DFT results

According to PBE+D3(BJ), ordered MoS₁.₂₅Se₀.₇₅ (space group P3m1) (+2.4% biaxial strain in the (0001) plane, other dimensions held) has an E(ε) − E(0) of 15.71 meV/atom and a direction-averaged in-plane stress σ_ip (positive for tension) of 5.721 GPa.

At the GGA-PBE level, Sn₂ZnSe₃ (space group P3̄m1) shows a frequency of the lowest Γ-point optical mode (negative values denote imaginary frequencies) of -129.2 cm^-1.

In experiments on CdZn3Se4 (alloy, F-43m), the band gap is 2.46 eV (film, 15 K, photoluminescence). At the HSE06@PBE level, CdZn3Se4 (space group Cm) (at 12 GPa) shows a computed electronic band gap of 2.4 eV.

At the SevenNet-l3i5 (machine-learned potential) level, Mn2SSe (space group C222) (+3.38% shear strain between [001] and [100]) (remark: doubtful) shows an E(ε) − E(0) of 1.175 meV/atom and a shearing stress of 0.469 GPa.

At the GGA-PBEsol level, YSc2AlN4 (space group I4/mmm) (+1% uniaxial strain along [100]) shows a volume of 12 A^3/atom.

When NiSi (Pnma) is measured, the volume is 12.09 Å³/atom (diffraction). At the PET-OMat-S (machine-learned potential) level, NiSi (space group Fm3̄m) shows a volume of 13 A^3/atom.

At the PET-MAD-S 1.6 (machine-learned potential) level, BeTiCTe (space group I2₁2₁2₁) (remark: doubtful: it relaxed to a cell whose proportions differ from the given one's by over 8%) shows a VRH shear modulus G of 10.34 GPa, a Hill-averaged Young's modulus of 29.67 GPa, a Poisson's ratio (Hill) of 0.435, a polycrystalline longitudinal sound velocity of 4.389 km/s, a S-wave velocity of the polycrystalline material of 1.492 km/s and a Θ_D (elastic) of 194.4 K.

At the MACE-MPA-0 (machine-learned potential) level, La₂FeCoO₆ (space group P1̄) (+4.5% uniaxial strain along [100]) shows a volume of 12 A^3/atom.

At the LDA level, GeSiS₂Se₂ (space group C2) (C2 order with 50% unlike pairs) shows a hole effective mass (harmonic mean over directions) of 0.512 mₑ and an energy difference ΔE with respect to the C2 arrangement having 67% dissimilar-atom pairs of 2.562 meV/atom.

At the HSE06@PBE level, HfGe4SiN8 (space group R3m) shows a computed direct gap E_g,dir of 3.131 eV.

At the LDA (VWN) level, Hf₂TiNb₂N₅ (space group Immm) (+0.75% biaxial strain in the (010) plane) shows a near-Fermi-level density of states (DOS, window half-width ≈ 0.2 eV) of 0.436 states/eV per atom.

According to PBE+D3, Ga2AlP3 (space group P3m1) (P3m1 order with 17% unlike pairs) has a computed direct gap E_g,dir of 1.582 eV.

According to GGA-PBE, Ba₄GeBr₄ (space group P4̄3m) (remark: without LO-TO splitting) has a top zone-centre optical mode of 144 cm^-1.

According to SevenNet-0 (machine-learned potential), Hf₂ZrTiSe₈ (space group I4̄2m) has an elastic stiffness coefficient c11 of 135.8 GPa, an elastic stiffness coefficient c12 of 73.73 GPa, an elastic stiffness coefficient c13 of 66.40 GPa, an elastic stiffness coefficient c33 of 126.5 GPa and an elastic stiffness coefficient c44 of 3.52 GPa.

According to PET-MAD-S 1.6 (machine-learned potential), PdCoGe₄ (space group R3̄m) (at 10 GPa) has a volume of 15 A^3/atom.

At the PET-MAD-S 1.6 (machine-learned potential) level, rock-salt GeS (space group Fm-3m) shows a polycrystalline longitudinal sound velocity of 4.900 km/s, a S-wave velocity of the polycrystalline material of 2.883 km/s and a Θ_D (elastic) of 351.1 K.

At the PBE+U level, Mn₃CuV₄O₁₂ (space group R3̄) shows a net magnetization of 0.9 Bohr magnetons per atom.

At the GGA-PBEsol level, CoAgAl₂ (space group P4/mmm) shows a near-Fermi-level density of states (DOS, window half-width ≈ 0.2 eV) of 0.345 states/eV per atom, a mean Fermi velocity ⟨v_F⟩ of 6.186 10⁵ m/s, a spin polarization near the Fermi level of 3.71 %, a VRH shear modulus G of 62.10 GPa, a Hill-averaged Young's modulus of 162.0 GPa and an elastic stiffness coefficient c11 of 237.5 GPa.

According to GGA-PBE, Hf₄MnPb₂ (space group I4/mcm) has a maximum spin magnetic moment on a single atom of 0.060 μB.

At the rev-vdW-DF2 level, Sn3GeO4 (space group Cm) (+2% uniaxial strain along [001]) shows a longest O–neighbour distance in the first coordination sphere of 2.237 Å and an average lateral strain of -0.415 %.

According to GFN1-xTB (tight binding), CoNiSi₄ (space group R3̄m) (-1.5% uniaxial strain along [0001]) has a volume of 14 A^3/atom.

At the GGA-PBE level, Li₂NbAsO₆ (space group R3) (remark: doubtful) shows a hole effective mass (harmonic mean over directions) of 3.045 mₑ.

At the GGA-PBE level, ZrO2 (space group P42/nmc) (-3.6% biaxial strain in the (001) plane, other dimensions held) shows an E(ε) − E(0) of 56.31 meV/atom and a direction-averaged in-plane stress σ_ip (positive for tension) of -23.33 GPa.

When unstrained TlInTe2 (I4/mcm) is measured, the band gap is 0.86 eV (indirect). At the rev-vdW-DF2 level, TlSe-type TlInTe2 (space group I4/mcm) (+1% biaxial strain in the (110) plane) (remark: doubtful: so small a gap may close between the k-points) shows a computed electronic band gap of 0.0 eV.

At the revPBE level, YTaFe₄ (space group P6̄m2) (spins ferromagnetic) (remark: doubtful: it includes the strain energy of another functional's geometry) shows a formation enthalpy of -0.1 eV per atom.

According to GGA-PBE, CdHgSTe (space group P3m1) (-1.5% biaxial strain in the (0001) plane) has a volume of 31 A^3/atom.

According to PBE+SOC, Cd3Zn (space group Pm-3m) (remark: doubtful) has a mean Fermi velocity ⟨v_F⟩ of 12.89 10⁵ m/s.

At the LDA level, Li₂FeO₃ (space group Cmc2₁) shows a net magnetization of 0.0 Bohr magnetons per atom.

According to GGA-PBE, ordered ZnS₀.₅Se₀.₅ (space group P4̄m2) (remark: without LO-TO splitting) has a top zone-centre optical mode of 273 cm^-1.

According to PBE+D3, ordered InP₀.₅As₀.₅ (space group P4̄m2) has a volume of 28 A^3/atom.

According to GGA-PBEsol, ordered NiGe₀.₅Si₀.₅ (space group Pmc2₁) (-3.6% uniaxial strain along [100]) has a longest Si–neighbour distance in the first coordination sphere of 2.724 Å and an average lateral strain of 1.687 %.

At the SevenNet-0 (machine-learned potential) level, Ca2OTe (space group R-3m) (remark: without LO-TO splitting) shows a top zone-centre optical mode of 233 cm^-1.